Calculated properties

r2SCAN meta-GGA gives W3Ge2Si4 (space group Cm) (+2.25% biaxial strain in the (001) plane) a mean atomic volume of 14.5 A^3/atom.

PET-OMat-S (machine-learned potential) predicts that tellurium (space group C2/m) (remark: doubtful: it relaxed to a cell whose proportions differ from the given one's by over 8%) has a mean atomic volume of 33.6 A^3/atom. Experiment gives Te (P3121) a volume of 33.99 Å³/atom (diffraction).

GGA-PBE predicts that CaZnFe4O8 (space group R3m) (-4.5% uniaxial strain along [1-100]) has a mean atomic volume of 11.1 A^3/atom.

GGA-PBE predicts that La$_{2}$LuO$_{6}$Y (space group P3m1) has a mean atomic volume of 15.1 A^3/atom.

r2SCAN meta-GGA predicts that SrGa2Se4 (space group Cccm) (-1.2% biaxial strain in the (010) plane) has a mean atomic volume of 26.8 A^3/atom.

GGA-PBE gives HfZrNb3N5 (space group Imm2) a mean atomic volume of 11.2 A^3/atom.

GGA-PBEsol predicts that P$_{2}$PbSi (space group P3m1) has a mean atomic volume of 26.1 A^3/atom.

GGA-PBEsol gives Ta2VC3 (space group P-3m1) a mean atomic volume of 10.3 A^3/atom.

LAK predicts that Ta2F (space group Fmmm) has a mean atomic volume of 16.7 A^3/atom.

r2SCAN+D4 gives 3C-SiC (space group F-43m) a mean atomic volume of 10.3 A^3/atom. As measured, it has a volume of 10.35 Å³/atom (diffraction).

GGA-PBEsol predicts that rock-salt ScSb (space group Fm-3m) has a mean atomic volume of 24.6 A^3/atom. In the lab, ScSb (Fm-3m) shows a volume of 25.05 Å³/atom (diffraction).

PET-OMat-S+D3(BJ) (machine-learned potential) predicts that Bi$_{4}$MgO$_{12}$Zn (space group Pm) (+0.8% biaxial strain in the (001) plane) has a mean atomic volume of 13.8 A^3/atom.